| formula | space group | system | method | remark | result | lab value |
|---|---|---|---|---|---|---|
| Cs2AuTl2In4 | I4/mmm | - | r2SCAN+rVV10 | - | density 7.54 g/cm³; energy above competing phases 34 meV/atom; cohesive energy 2.53 eV/atom; states at Fermi level 0.39 per eV per atom | - |
| Tl2Te | P-3m1 | - | r2SCAN+rVV10 | - | net magnetic moment 0.00 μB per atom | - |
| AcOF | R-3m | - | DFT (r2SCAN) | - | volume 17.8 Å³ per atom | - |
| HgS | I4_132 | - | r2SCAN+rVV10 | - | density 7.02 g/cm³; energy above competing phases 148 meV/atom; cohesive energy 2.00 eV/atom | HgS (phase not stated): density = 8.1 g/cm³, cohesive energy = 95 kcal/mol |
| Zr10Te11 | P3m1 | no spin | DFT (r2SCAN) | - | volume 25.2 Å³ per atom | - |
| Mg2Ir5ZnB2 | P4/mbm | - | DFT (r2SCAN) | - | volume 12.9 Å³ per atom | - |
| Si7B5C7 | Cm | - | DFT (r2SCAN) | - | net magnetic moment 0.00 μB per atom | - |
| BiTiSbO6 | P312 | - | r2SCAN+rVV10 | - | electrons' distance to the next band at their edge 0.69 eV; holes' least distance to the next band, among the states near their edge 1.25 eV; hole mass in the lightest direction 0.53 mₑ; hole mass in the heaviest direction 0.79 mₑ; distance from the holes' edge to the other spin's 0.00 eV; holes' distance to the next band at their edge 1.34 eV | - |
| ZnSc2O4 | Fd-3m | - | hybrid DFT (HSE06) | - | net magnetic moment 0.00 μB per atom | - |
| CsNb18C9O6 | P-31m | - | DFT (r2SCAN) | - | shear modulus 54 GPa; Young's modulus 140 GPa | - |
| Li7Ag32AuF40 | P4 | - | DFT (r2SCAN) | - | net magnetic moment 0.00 μB per atom | - |
| NiGe2(112) surface | Cmce | ISPIN = 1 | DFT (r2SCAN) | - | surface energy 0.87 J/m² | - |
| Li3Ni2Al3O8 | C2/m | - | r2SCAN+U | - | bulk modulus 176 GPa | - |
| Au4Ge3P5(100) surface | P1 | - | RPBE | - | adsorption energy of H by RPBE -0.32 eV; adsorption energy of Cl by RPBE -0.99 eV; adsorption energy of H less that of Cl by RPBE 0.67 eV | - |
| ZnHfZrN3 | R3m | - | DFT (r2SCAN) | the magnetic order is undecided | largest atomic moment 0.28 μB; magnetisation 0.14 T; size of the spin polarisation at Fermi level 61 %; lead of parallel spins over the best other order 3 meV per magnetic atom | - |
| MnGe | Pnma | - | DFT (r2SCAN) | - | largest atomic moment 2.27 μB; magnetisation 0.81 T | MnGe (B20, P213): saturation moment per atom = 0.95 μB (in a saturating field, 5 K, approximate; field-induced technical saturation above about 13 T, helimagnet, magnetization curves); MnGe (P213): ordered moment = 1.81 μB (for Mn, in a model of a helix of constant moment, at 1.8 K, by neutron diffraction, on a powder) |